1. Nb4C3Si (P63/mmc), -3% uniaxial strain along [0001]: r2SCAN unit-cell parameter a 3.224 Å, cell length c 22.09 Å, calculated density 7.277 g/cc, average nearest-neighbor distance 2.266 Å, shortest bond length from C to its first coordination sphere 2.196 Å, largest C–ligand distance in the first coordination shell 2.265 Å
2. GeAsSe, sheet: r2SCAN electron affinity (EA) 3.69 eV
3. monoclinic BGaN$_{4}$Y$_{2}$ (Cm): PET-OMat-S (machine-learned potential) lowest zone-center optical phonon frequency (negative if imaginary) 54.83 cm-1
4. rhombohedral F$_{3}$O$_{4}$PPt$_{3}$ (R3): MACE-MPA-0 (machine-learned potential) modulus of rigidity (Hill average) 15.63 GPa, VRH Young's modulus 39.34 GPa, single-crystal elastic constant C11 34.12 GPa, single-crystal elastic constant C12 15.49 GPa, single-crystal elastic constant C13 21.23 GPa, single-crystal elastic constant C33 83.44 GPa
5. tetragonal Al$_{6}$TiW (P4/mmm): EAM (force field) (remark: doubtful: it relaxed to a cell whose proportions differ from the given one's by over 8%) bulk modulus B 82 GPa
6. rhombohedral Al$_{7}$As$_{4}$Sb$_{3}$ (R3m), (0001) biaxial strain, ε$_{∥}$ = +1%, ε$_{⊥}$ = 0: PBE m$_{e}$* 0.08 m_0
7. Ge2S3Se, sheet: PBEsol average nearest-neighbor distance 2.423 Å, vertical height h between the lowest and highest atoms 2.925 Å, unit-cell parameter a 3.443 Å, b 5.949 Å, mean distance d$_{avg}$ of the 6 nearest atoms from the Ge site 2.440 Å
8. Mo2S3Se (P3m1): r2SCAN (remark: doubtful: it includes the strain energy of another functional's geometry) enthalpy of formation -0.91 eV atom⁻¹
9. orthorhombic O$_{3}$PbZr (Amm2), +0.5% (010) biaxial strain: LDA calculated band-gap energy 2.60 eV
10. Pb3ZrTi2O9 (Pmm2): PBE enthalpy of formation -2.39 eV atom⁻¹
11. AuBr, two-dimensional (2D) nanosheet, uniaxial strain ε$_{yy}$ = +6%, y in-plane and ⊥ shortest lattice vector: LDA E(ε) − E(0) 4.514 meV per atom, uniaxial stress (tension positive) 0.618 N/m
12. AuBiSe2 (P3m1), on the lattice of AuBiS2: LDA (remark: doubtful) mean Fermi velocity ⟨v$_{F}$⟩ 3.545 10⁵ m/s
13. monoclinic InN$_{6}$Sc$_{4}$Y (Pm): r2SCAN cell volume per atom 12.1 Å³/atom
14. orthorhombic PtSi (Pnma): LDA (remark: doubtful: it includes the strain energy of another functional's geometry) enthalpy of formation -0.72 eV atom⁻¹; vs experiment: formation enthalpy -120 kJ/mol (298.15 K)
15. tetragonal KNbO$_{3}$, -0.75% [110] uniaxial strain: r2SCAN cell volume per atom 13.0 Å³/atom; vs experiment: unstrained KNbO3 (P4mm): volume 12.98 Å³/atom (diffraction)
16. B2 ScRu (Pm-3m), +1.5% biaxial strain in the (001) plane, other dimensions held: PBEsol density of states within about 0.2 eV of the Fermi energy 0.966 states/eV per atom, mean Fermi velocity ⟨v$_{F}$⟩ 4.964 10⁵ m/s, E(ε) − E(0) 7.687 meV per atom, average in-plane stress (tensile positive) 5.139 GPa
17. orthorhombic B$_{7}$GaN$_{4}$P$_{4}$ (Pmm2): rev-vdW-DF2 unit-cell parameter a 5.906 Å, b 6.705 Å, cell length c 5.136 Å, calculated density 2.656 g/cc, average nearest-neighbor distance 1.601 Å
18. tetragonal Ge$_{4}$LaLiZn$_{4}$ (P4mm): r2SCAN (remark: doubtful: it includes the strain energy of another functional's geometry) enthalpy of formation -0.29 eV atom⁻¹
19. trigonal Al$_{3}$AsSb$_{2}$ (P3m1): PET-OMAD-S (machine-learned potential) lowest zone-center optical phonon frequency (negative if imaginary) 33.45 cm-1
20. orthorhombic O$_{2}$PdZn (Pmna): SevenNet-0 (machine-learned potential) cell volume per atom 12.7 Å³/atom
21. SSeW, two-dimensional (2D) nanosheet: GFN1-xTB (tight binding) calculated E$_{g}$^dir 2.101 eV
22. rhombohedral CdPbSSe (R3m): PBE0 calculated band-gap energy 1.72 eV
23. monoclinic CoGeNiSi (P2$_{1}$), -1.6% (001) biaxial strain: PBE largest Ni–ligand distance in the first coordination shell 2.952 Å, relative change in the (001) interplanar spacing 1.894 %
24. trigonal AlCo$_{4}$Ta (P$\bar{3}$m1), ferromagnetic order: PBEsol cell volume per atom 11.8 Å³/atom
25. trigonal Ag$_{2}$HfMgSe$_{4}$ (P$\bar{3}$m1): PET-OMat-S (machine-learned potential) lowest zone-center optical phonon frequency (negative if imaginary) 10.40 cm-1
26. monoclinic CdGe$_{4}$Ni$_{3}$Se$_{8}$ (Pm): PBE enthalpy of formation -0.15 eV atom⁻¹
27. trigonal Ga$_{2}$S$_{2}$Se (P$\bar{3}$m1), under an applied pressure of 2 GPa: PBE+D3(BJ) (remark: doubtful) average nearest-neighbor distance 2.320 Å, shortest bond length from Ga to its first coordination sphere 2.302 Å
28. rhombohedral In$_{3}$O$_{6}$Sc (R3), -0.75% (0001) biaxial strain: PBEsol cell volume per atom 12.4 Å³/atom
29. monoclinic Hf$_{2}$NiSi$_{4}$Zr (Pm), ε = +2% along [010], all other strain components zero: LDA density of states within about 0.2 eV of the Fermi energy 0.511 states/eV per atom
30. orthorhombic BiCl$_{2}$CuS (Cmcm), +2% [100] uniaxial strain: LDA cell volume per atom 20.4 Å³/atom; vs experiment: unstrained BiCl2CuS (Cmcm): volume 21.81 Å³/atom (diffraction)
31. triclinic AlAsGa$_{4}$PSb$_{3}$ (P1), ordering with P1 symmetry, 80% of pairs unlike: PET-MAD-S 1.6+D3(BJ) (machine-learned potential) cell volume per atom 25.3 Å³/atom
32. tetragonal Ru$_{9}$Ta$_{2}$W (P4/mmm), -0.5% (001) biaxial strain: PBEsol relative change in the (001) interplanar spacing 0.495 %